According to r2SCAN, NaBrCl2 (No. 166) has an electronic permittivity by r2SCAN of 3.07.

According to r2SCAN, cristobalite-type BPO4 has an electronic permittivity by r2SCAN of 2.49. In experiments on it, the electronic permittivity is 2.7 (tetragonal I-4, single crystal, in the basal plane, 300 K, FTIR reflectivity).

At the r2SCAN level, stibioclaudetite (SbAsO3) (No. 14) shows an electronic permittivity by r2SCAN of 4.22.

According to r2SCAN, LiClF2 (No. 5) has an electronic permittivity by r2SCAN of 2.49.